{"compound": "Li2Sn5", "space_group": "P4/mbm", "system": "compare: mixture", "method": "LDA against the same mixture", "LDA decomposition energy (compound minus competing-phase mixture) [meV atom⁻¹]": -20}
{"compound": "LaIBr2", "space_group": "P21/m, #11", "method": "r²SCAN+rVV10", "mean atomic volume [Å3/atom]": 33.3}
{"compound": "Ni2LaP2", "space_group": "I4/mmm, #139", "method": "r²SCAN+rVV10", "mean atomic volume [Å3/atom]": 15.3, "lab value": "volume = 15.47 Å³/atom (diffraction)"}
{"compound": "Ruddlesden–Popper SnCs2I2Cl2", "method": "r²SCAN+rVV10, averaged at 300 K", "⟨mh*⟩ [m0]": 0.28}